Computed values

V₅InC₄ (R3̄m, No. 166); r²SCAN; maximum local magnetic moment 0.26 μ_B; volume magnetization μ_0M 0.09 T; magnitude of the spin polarisation P at the Fermi energy 31 %; energy of the lowest non-ferromagnetic order relative to the ferromagnetic state 2 meV per magnetic atom
Rb2CoF5 (P4/mmm); r2SCAN+U; maximum local magnetic moment 3.10 μ_B; volume magnetization μ_0M 0.00 T; energy of the lowest non-ferromagnetic order relative to the ferromagnetic state -59 meV per magnetic atom
PaRuH₃ (Cmcm, No. 63); r²SCAN; maximum local magnetic moment 0.50 μ_B; volume magnetization μ_0M 0.18 T; magnitude of the spin polarisation P at the Fermi energy 35 %; energy of the lowest non-ferromagnetic order relative to the ferromagnetic state 11 meV per magnetic atom
In4V3ReO14 (R-3m); r2SCAN+U; maximum local magnetic moment 1.36 μ_B; volume magnetization μ_0M 0.00 T; energy of the lowest non-ferromagnetic order relative to the ferromagnetic state -1.3 meV per magnetic atom
Pm₂Ac₃AsS₃ (P3m1, No. 156); r2SCAN+rVV10 (remark: 4f moments left out; the magnetic order is undecided); maximum local magnetic moment 0.16 μ_B; volume magnetization μ_0M 0.06 T; magnitude of the spin polarisation P at the Fermi energy 4 %; energy of the lowest non-ferromagnetic order relative to the ferromagnetic state -1 meV per magnetic atom
NaCoFeF₆ (P312, No. 149); r2SCAN+U (remark: the magnetic order is undecided); maximum local magnetic moment 4.09 μ_B; volume magnetization μ_0M 0.21 T
K₂WBr₆ (P2₁/c, No. 14); r2SCAN+U (remark: the magnetic order is undecided); maximum local magnetic moment 1.41 μ_B; volume magnetization μ_0M 0.08 T; energy of the lowest non-ferromagnetic order relative to the ferromagnetic state 0.0 meV per magnetic atom
molybdenum pentoxide (Fddd, No. 70); r2SCAN+U; maximum local magnetic moment 1.09 μ_B; volume magnetization μ_0M 0.00 T; energy of the lowest non-ferromagnetic order relative to the ferromagnetic state -6 meV per magnetic atom
CaFe₂PtO₆ (R3, No. 146); r²SCAN; maximum local magnetic moment 3.85 μ_B; volume magnetization μ_0M 0.00 T; energy of the lowest non-ferromagnetic order relative to the ferromagnetic state -130 meV per magnetic atom
SrNiRuO₆ (P312, No. 149); r2SCAN+U; maximum local magnetic moment 0.96 μ_B; volume magnetization μ_0M 0.20 T; energy of the lowest non-ferromagnetic order relative to the ferromagnetic state 8 meV per magnetic atom
CsNiFeF₆ (Imma, No. 74); r2SCAN+U; maximum local magnetic moment 4.07 μ_B; volume magnetization μ_0M 0.25 T; energy of the lowest non-ferromagnetic order relative to the ferromagnetic state -43 meV per magnetic atom
Sr2TaMoO6 (I4/m); r²SCAN; maximum local magnetic moment 1.48 μ_B; volume magnetization μ_0M 0.00 T; energy of the lowest non-ferromagnetic order relative to the ferromagnetic state -114.6 meV per magnetic atom
τ-boride Ti₃Co₂₀B₆; r²SCAN (remark: the magnetic order is undecided); maximum local magnetic moment 1.52 μ_B; volume magnetization μ_0M 0.96 T; magnitude of the spin polarisation P at the Fermi energy 24 % [experiment: Ti3Co20B6 (phase not stated): saturation moment per atom = 0.469 μB (4.2 K, at 1.8 T)]
BeMnSiO₄ (Pc, No. 7); r2SCAN+U; maximum local magnetic moment 4.14 μ_B; volume magnetization μ_0M 0.00 T; energy of the lowest non-ferromagnetic order relative to the ferromagnetic state -8 meV per magnetic atom
Cs₃FeO₄ (I222, No. 23); r2SCAN+U (remark: the magnetic order is undecided); maximum local magnetic moment 2.31 μ_B; volume magnetization μ_0M 0.00 T; energy of the lowest non-ferromagnetic order relative to the ferromagnetic state -2 meV per magnetic atom
K₂GdCuMo₂O₁₀ (P1̄, No. 2); HSE; maximum local magnetic moment 6.88 μ_B; volume magnetization μ_0M 0.00 T; energy of the lowest non-ferromagnetic order relative to the ferromagnetic state 0.0 meV per magnetic atom
Mn₃RhAl₄ (P4/mmm, No. 123); r²SCAN; maximum local magnetic moment 3.17 μ_B; volume magnetization μ_0M 0.95 T; magnitude of the spin polarisation P at the Fermi energy 23 %; energy of the lowest non-ferromagnetic order relative to the ferromagnetic state 7 meV per magnetic atom
copper selenate (P2₁/m, No. 11); r2SCAN+rVV10; maximum local magnetic moment 0.70 μ_B; volume magnetization μ_0M 0.00 T; energy of the lowest non-ferromagnetic order relative to the ferromagnetic state -13 meV per magnetic atom [experiment: CuSeO4 (Pnma): ordered moment = 0.9 μB (for Cu, give or take 0.1, at 7.2 K, by neutron diffraction, on a powder)]
MnFeSn (P4/nmm, No. 129); r²SCAN; maximum local magnetic moment 3.92 μ_B; volume magnetization μ_0M 1.51 T; magnitude of the spin polarisation P at the Fermi energy 37 %; energy of the lowest non-ferromagnetic order relative to the ferromagnetic state 29.4 meV per magnetic atom
TbCrO4 (P21/c); r2SCAN+U (remark: 4f moments left out); maximum local magnetic moment 0.78 μ_B; volume magnetization μ_0M 0.16 T; energy of the lowest non-ferromagnetic order relative to the ferromagnetic state 2 meV per magnetic atom [experiment: TbCrO4 (I41/a): ordered moment = 8.97 μB (for Tb, at 2 K, by neutron diffraction, on a powder)]
Ni₅Be₃ (P4/mmm, No. 123); r²SCAN; maximum local magnetic moment 0.34 μ_B; volume magnetization μ_0M 0.08 T; magnitude of the spin polarisation P at the Fermi energy 39 %; energy of the lowest non-ferromagnetic order relative to the ferromagnetic state 8.1 meV per magnetic atom
K₂SrOs₂O₇ (I4/mmm, No. 139); r²SCAN; maximum local magnetic moment 1.03 μ_B; volume magnetization μ_0M 0.00 T; energy of the lowest non-ferromagnetic order relative to the ferromagnetic state -206 meV per magnetic atom
Ce₃In (Pm3̄m, No. 221); GGA-PBE; maximum local magnetic moment 0.96 μ_B; volume magnetization μ_0M 0.34 T; magnitude of the spin polarisation P at the Fermi energy 44 %; energy of the lowest non-ferromagnetic order relative to the ferromagnetic state 19 meV per magnetic atom
SrCu₂O₃ (Cmmm, No. 65); r2SCAN+rVV10; maximum local magnetic moment 0.51 μ_B; volume magnetization μ_0M 0.00 T; energy of the lowest non-ferromagnetic order relative to the ferromagnetic state -105 meV per magnetic atom